DFT results

vacancy-ordered double perovskite Rb2ZrCl6 (space group Fm-3m, cubic); r²SCAN; volume 29.5 Å³/atom; vs experiment: volume = 29.29 Å³/atom (diffraction)
cubic Mg-Ti-Fe compound MgTiFe4 (space group F-43m, cubic); r²SCAN (remark: doubtful); density of states within about 0.2 eV of the Fermi level 0.965 states/eV per atom; spin polarisation near the Fermi level -68.35 %; largest spin moment on one atom 2.521 μB
antifluorite K2Te, ε = +4.5% along [001], all other strain components zero; MN12-SX; calculated band gap 2.08 eV
tetragonal Cd-Cu compound Cd5Cu (space group P4/mmm, tetragonal); r²SCAN; density 8.820 g/cm³; mean distance to the nearest neighbour 2.921 Å; lattice constant a 3.093 Å; lattice constant c 12.31 Å; mean distance from the Cd site to its 12 nearest neighbours 3.069 Å
monoclinic Cd6 Se1 Te5 (space group Cm, monoclinic); HISS; volume 33.7 Å³/atom
tetragonal V-Pd-Pt compound VPd2Pt (space group P4/mmm, tetragonal), -0.8% equibiaxial strain in (100); r2SCAN+SOC; net magnetic moment 0.34 μB/atom
tetragonal Au2 Mg1 Mn1 N2 Ni4 (space group I4/mmm, tetragonal); PBEsol+SOC (remark: not the ground state); calculated band gap 0.00 eV
AlCoRhNi (space group Pmmm); r²SCAN (remark: doubtful); volume 12.3 Å³/atom
tetragonal Pd-Ni-Al compound PdNi2Al (space group P4/mmm, tetragonal), under an applied pressure of 7.5 GPa; PET-OMat-S (machine-learned potential); volume 12.0 Å³/atom
tetragonal Hf-Ta-Mo-Ru compound HfTaMoRu (space group P4mm, tetragonal); SevenNet-l3i5 (machine-learned potential); lowest optical phonon at the zone centre (negative if imaginary) 66.87 cm⁻¹
monoclinic HfS3 (hafnium sulfide) (space group P2_1/m, monoclinic), uniaxial [100] strain of +2%; rVV10; energy relative to the unstrained cell 2.505 meV/atom; uniaxial stress, positive in tension 1.843 GPa
rhombohedral B4 In1 P5 (space group R3m, rhombohedral); LDA; density of states within about 0.2 eV of the Fermi level 0.187 states/eV per atom
La2Ge2Se (space group R-3m), on the lattice of La2Ge2Te; PET-OMAD-S (machine-learned potential); lowest optical phonon at the zone centre (negative if imaginary) 84.49 cm⁻¹
Cu2HgO3 (space group R-3m); r2SCAN+D3(BJ)-ATM; density of states within about 0.2 eV of the Fermi level 0.661 states/eV per atom
TiP-type ZrAs, initially P63/mmc; MS1; volume 20.3 Å³/atom; vs experiment: volume = 20.16 Å³/atom (diffraction)
tetragonal ordered In0.25Ga0.25Al0.5N (space group I-42m, tetragonal), +1.2% equibiaxial strain in (001); r²SCAN; lowest optical phonon at the zone centre (negative if imaginary) 176.7 cm⁻¹
rhombohedral CsK2BiF6 (cesium potassium bismuth fluoride) (space group R3, rhombohedral); r2SCAN+rVV10; formation energy -2.86 eV/atom
TiO2(B) (space group C2/m), +0.5% uniaxial strain along [010]; HSE; calculated band gap 4.35 eV; vs experiment: TiO2 (TiO2 (B), C2/m): band gap = 3.0 eV (n-type)
Pd5Sn (space group C2/m), +3% biaxial strain in the (010) plane; PET-OMat-S (machine-learned potential) (remark: without LO-TO splitting); highest zone-center phonon frequency 188 cm-1
tetragonal Ta-Cr-Mn compound Ta2CrMn (space group P4/mmm, tetragonal); SevenNet-0 (machine-learned potential) (remark: without LO-TO splitting); highest zone-center phonon frequency 217 cm-1
monoclinic Pt1 S3 Se1 Sn1 (space group Pm, monoclinic); rVV10; calculated band gap 0.54 eV
tetragonal Ba4 Bi1 Br1 Te2 (space group I4/mmm, tetragonal); HSE; calculated band gap 1.10 eV
rhombohedral Y-Rh-Zn compound Y2Rh3Zn (space group R-3m, rhombohedral); HSE; calculated band gap 0.00 eV
trigonal InGa5P6 (indium gallium phosphide) (space group P31m, trigonal); PET-OMAD-S (machine-learned potential); elastic constant C44 36.26 GPa; Poisson's ratio (Hill average) 0.268; Vickers hardness (empirical estimate) 6.272 GPa; longitudinal speed of sound in a polycrystal 5.527 km/s; transverse speed of sound in a polycrystal 3.110 km/s; elastic Debye temperature 373.9 K
monoclinic Ag3 As2 O8 Sc1 (space group C2/m, monoclinic), under an applied pressure of 6 GPa; SevenNet-0 (machine-learned potential) (remark: without LO-TO splitting); highest zone-center phonon frequency 833 cm-1
rhombohedral Cs4BeSb2 (cesium beryllium antimonide) (space group R-3m, rhombohedral), using the Cs4BeAs2 cell parameters; r²SCAN (remark: without LO-TO splitting); highest zone-center phonon frequency 789 cm-1
rhombohedral ordered IrBiTe0.25Se0.75 (space group R3, rhombohedral); r²SCAN; calculated band gap 0.58 eV
orthorhombic HfVB4 (hafnium vanadium boride) (space group Pmma, orthorhombic), (2+2) SL; HSE; density of states within about 0.4 eV of the Fermi level 0.266 states/eV per atom
monoclinic As1 Ga5 N2 P1 Sb1 (space group Cm, monoclinic); optB86b-vdW (remark: doubtful: it includes the strain energy of another functional's geometry); formation energy -0.14 eV/atom
rhombohedral As6 Ga7 N1 (space group R3, rhombohedral), using the Al7NAs6 cell parameters; r2SCAN+D3(BJ)-ATM; calculated band gap 0.81 eV
rhombohedral Al3 As2 In4 Sb5 (space group R3m, rhombohedral), uniaxial [0001] strain of +2%; HISS; volume 30.5 Å³/atom
monoclinic ordered CsCuTe0.25Se0.75 (space group Cm, monoclinic); DD-PBE0; calculated band gap 3.42 eV